First-principles data

NaCl-type CaSe / mBJ / calculated band gap: 2.90 eV; vs measured: band gap = 3.85 eV
La2Ge2Se in R-3m / LDA (remark: without LO-TO splitting) / highest zone-center phonon: 193 cm⁻¹
tetragonal DyCoSi3 in I4mm / MACE-MPA-0 (machine-learned potential) (remark: without LO-TO splitting) / highest zone-center phonon: 389 cm⁻¹
tetragonal SiS2 in I-42d, +1.6% biaxial strain in the (110) plane / r2SCAN / strain normal to the (110) plane: -1.354 %
cubic OsIr7 in Fm-3m / SevenNet-0 (machine-learned potential) / volume: 14.6 Å³ per atom
CaZnGa2Al in I-4m2, -1.5% biaxial strain in the (001) plane / PET-OMAD-S (machine-learned potential) / lowest optical phonon at the zone centre (negative if imaginary): 87.60 cm⁻¹
Nb2GaC MAX phase in P63/mmc, +1.5% biaxial strain in the (0001) plane / r2SCAN / density of states within about 0.2 eV of the Fermi level: 0.437 states/eV per atom / energy relative to the unstrained cell: 5.688 meV/atom / mean in-plane stress, positive in tension: 3.983 GPa
HfTi2PtAu2Al3 in Amm2 / r2SCAN+SOC / density of states within about 0.2 eV of the Fermi level: 0.381 states/eV per atom
orthorhombic PdAuNiIn in Pmmm / r2SCAN / volume: 15.6 Å³ per atom
NbSn3S8 in P-3m1 / LDA (VWN) / density of states within about 0.4 eV of the Fermi level: 0.300 states/eV per atom
cubic VO2 in Fm-3m, on the lattice of CrO2 / PBEsol+U+SOC / density of states within about 0.2 eV of the Fermi level: 0.604 states/eV per atom / largest spin moment on one atom: 1.238 μB / largest orbital moment on one atom, in size: 0.036 μB
cubic WMo in Fd-3m / PET-OMAD-S (machine-learned potential) / energy relative to the Cmmm structure: -0.48 meV/atom
tetragonal YScV2O8 in I-4 / r2SCAN / mean electronic relative permittivity: 5.059 / long-wavelength refractive index (mean over directions): 2.249 / birefringence (extraordinary less ordinary index): -0.127
hexagonal Ta5NbN6 in P-6 / r2SCAN / volume: 11.4 Å³ per atom
Ag2ZnPbTe4 in I-4 / LDA / density of states within about 0.2 eV of the Fermi level: 0.162 states/eV per atom / shear modulus (Hill average): 14.83 GPa / Young's modulus (Hill average): 40.43 GPa / elastic constant C11: 61.89 GPa / elastic constant C12: 44.44 GPa / elastic constant C13: 42.74 GPa
cubic ZrIrCuAl in F-43m / HSE12s (remark: without LO-TO splitting) / highest zone-center phonon: 266 cm⁻¹